Calculated properties

crystal; symmetry; case; functional; computed electronic band gap [eV]; experiment
PtVHf2; Fm-3m; -; rMS-RPBEl; 0.00; -
SnGaInLa; Pmmm; -; HSE06; 0.00; -
In2ScYN4; P4mm; biaxial ε_∥ = +1%, (001) plane; HISS; 2.06; -
CdMg3Te4; P-43m; -0.5% strain applied along the [111] axis; DD-r²SCANH; 3.17; CdMg3Te4 (alloy, F-43m): band gap 2.8 eV (film)
Cu2CdSiS2Se2; Fmm2; at 0.5 GPa; mBEEF; 1.25; -
beta-cristobalite SiO2; I-42d; shear strain of +3% between the [110] and [001] directions; DD-r²SCANH; 10.52; unstrained SiO2 (phase not stated): band gap 9.0 eV (300 K)
TaRu; P4/nmm; on the lattice of VRu; HSE06; 0.00; -
YLa3As4; Cmmm; using the La3YSb4 cell parameters; PBEsol; 0.00; -
HfRhBi; F-43m; -; GW (G0W0 from r²SCAN); 0.54; -
AlHfSc; P4/nmm; using the ScHfSn cell parameters; HSEsol+SOC; 0.00; -
AlInHg2Cl4; Cm; -; PBEsol; 0.94; -
Ni2AuSn2; P3m1; at 6 GPa; mBEEF; 0.00; -
Sn3Si5GeC3; Cm; +3% biaxial strain in the (001) plane, other dimensions held; r²SCAN+D3(BJ)-ATM; 0.00; -
GeSi3; Pmma; -1% strain applied along the [100] axis; LDA; 0.29; -
NbGe2; I4/mmm; -; rSCAN; 0.00; NbGe2 (CrSi2 type, P6222): band gap 0 eV (metallic, no gap)
MoHf2Zr; P4/mmm; -; HSE06; 0.00; -
Nb; Im-3m; -1.5% strain applied along the [001] axis; vdW-DF2; 0.00; unstrained Nb (Im-3m): band gap 0 eV (a metal, no gap)
MgZr3N; Pmmm; -3.6% uniaxial strain along [100]; HISS; 0.00; -
W2SeS2Te; Cm; -0.5% strain applied along the [001] axis; rVV10; 0.51; -
Al2InP2As; P3m1; biaxial ε_∥ = +1.5%, (10-10) plane; HSE06; 1.28; -
Ga5FeHf; P4/mmm; -; HSE12s; 0.00; -
monoclinic InSe; -; shear strain of +2.25% between the [010] and [100] directions; optB88-vdW; 0.62; unstrained InSe (phase not stated): band gap 1.23 eV (single crystal, 298 K, indirect)
1T-HfS2; -; at 4.5 GPa; HSE06+D3(BJ); 1.32; HfS2 (P-3m1) at ambient pressure: band gap 1.96 eV (indirect)
SnThNa2S4; P2/m; -; HISS+SOC; 1.97; -